Computed values

## monoclinic GaBAl4N6 (Cm, #8)
r²SCAN results
mean distance from Ga to its 4 nearest neighbours: 1.932 Å
mean distance from B to its 4 nearest neighbours: 1.651 Å

## orthorhombic AlIn2As2Sb (Imm2, #44)
B3PW91 results
calculated band gap: 0.9 eV

## TaCo2Al (Fm-3m), -2.25% biaxial strain in the (001) plane
r²SCAN results
density: 10.66 g/cm³
mean distance to the nearest neighbour: 2.546 Å
shortest distance from Ta to its first shell of neighbours: 2.546 Å
longest distance from Ta to its first shell of neighbours: 2.546 Å
strain normal to the (001) plane: 2.304 %

## orthorhombic GaIn3P3Sb (Pmm2, #25)
HSE results
lowest optical phonon at the zone centre (negative if imaginary): 47.05 cm⁻¹

## rhombohedral thallium arsenic selenide (R3m, #160), under 1.5 GPa
HSE results
lattice constant a: 9.879 Å
lattice constant c: 7.086 Å
density: 7.694 g/cm³
mean distance to the nearest neighbour: 2.712 Å
shortest distance from Tl to its first shell of neighbours: 3.148 Å
longest distance from Tl to its first shell of neighbours: 3.944 Å
expt.: Tl3AsSe3 (R3m) at ambient pressure: a = 9.8, c = 7.08 Å, density = 7.83 g/cm³

## IrPt3 (Pm-3m)
vdW-DF3-opt1 results
density of states within about 0.2 eV of the Fermi level: 1.528 states/eV per atom

## InAl2GaP2Sb2 (Pm)
HSE results
calculated band gap: 0.8 eV

## orthorhombic SnInPd (Ima2, #46)
r²SCAN+rVV10 results
density of states within about 0.2 eV of the Fermi level: 0.328 states/eV per atom

## WTa3Se4Te4 (P3m1)
rVV10 results
formation energy: -0.4 eV per atom

## cubic InPdTi6 (Pm-3, #200)
GGA-PBEsol results
longitudinal speed of sound in a polycrystal: 5.595 km/s
transverse speed of sound in a polycrystal: 2.845 km/s
elastic Debye temperature: 373.9 K

## trigonal Ga3In3S3Te2Se (P31m, #157)
mTASK results
calculated smallest direct gap: 1.348 eV

## tetragonal Ag2Ba2SeTeF2 (P4mm, #99), biaxially strained by +1.5% in the (100) plane
DD-RSH-CAM results
calculated band gap: 2.7 eV

## FeB-type manganese monoboride (Pnma, #62)
GGA-PBEsol results
remark: without LO-TO splitting
highest zone-center phonon: 779 cm⁻¹

## L12 InPt3 (Pm-3m, #221)
AM05 results
volume: 16 Å³ per atom
expt.: volume = 15.86 Å³/atom (diffraction)

## tetragonal Zn4HgTe5 (I-4m2, #119), applied [100]–[001] shear of +3.6%
DFT-LDA results
energy relative to the unstrained cell: 3.584 meV/atom
shear stress: 1.119 GPa

## trigonal W2TiO8 (P-3m1, #164)
r²SCAN+D3(BJ) results
electron effective mass: 0.89 electron masses

## monoclinic Cu2AgFrSe2 (C2/m, #12), +2% biaxial strain parallel to (010), zero out-of-plane strain
GGA-PBEsol results
remark: without LO-TO splitting
highest zone-center phonon: 328 cm⁻¹

## tetragonal ZnTiLaGe2 (I-4m2, #119)
PET-OMat-S (machine-learned potential) results
volume: 21 Å³ per atom

## orthorhombic AlCa2Si (Amm2, #38)
HSE results
remark: doubtful: it includes the strain energy of another functional's geometry
formation energy: -0.4 eV per atom

## CsRbThPbS4 (P2/m)
HSE results
calculated smallest direct gap: 2.831 eV

## trigonal VBaPO6 (P312, #149)
GW (G₀W₀@r²SCAN) results
calculated smallest direct gap: 3.220 eV

## Li2HgS2 (I4/mmm)
GGA-PBEsol results
lowest optical phonon at the zone centre (negative if imaginary): -51.62 cm⁻¹

## stannite-type SnCdCu2Te4, ε_[001] = +1.6%, uniaxial
revPBE0 results
calculated band gap: 1.3 eV

## SrMg4Ge3 (P4/mmm)
SCAN results
density of states within about 0.2 eV of the Fermi level: 0.126 states/eV per atom

## rhombohedral AlGaSb2 (R3m, #160), biaxially strained by -1.2% in the (0001) plane
r²SCAN results
strain normal to the (0001) plane: 0.604 %

## B19 PtTi (Pmma, #51), biaxially strained by +2% in the (001) plane
r²SCAN results
lowest optical phonon at the zone centre (negative if imaginary): 65.21 cm⁻¹

## monoclinic BiAsTe3 (Cm, #8)
r²SCAN+D3(BJ) results
lowest optical phonon at the zone centre (negative if imaginary): 17.25 cm⁻¹

## In6GaPAs6 (R3m)
GGA-PBEsol results
formation energy: -0.2 eV per atom

## BaCaAg2Te2F2 (P4mm), at 1 GPa
r²SCAN results
static dielectric constant: 15

## monoclinic Ga3InP2Sb2 (Pm, #6)
HSE results
density of states within about 0.2 eV of the Fermi level: 0.010 states/eV per atom
shear modulus (Hill average): 36.74 GPa
Young's modulus (Hill average): 91.92 GPa
Poisson's ratio (Hill average): 0.251
Vickers hardness (empirical estimate): 5.548 GPa
longitudinal speed of sound in a polycrystal: 4.659 km/s

## tetragonal sodium metaborate (I-42d, #122)
GGA-PBEsol results
bulk modulus: 153 GPa

## monoclinic Cd3MgS3Se (Pm, #6)
GGA-PBEsol results
remark: doubtful
mean electronic relative permittivity: 5.882
long-wavelength refractive index (mean over directions): 2.425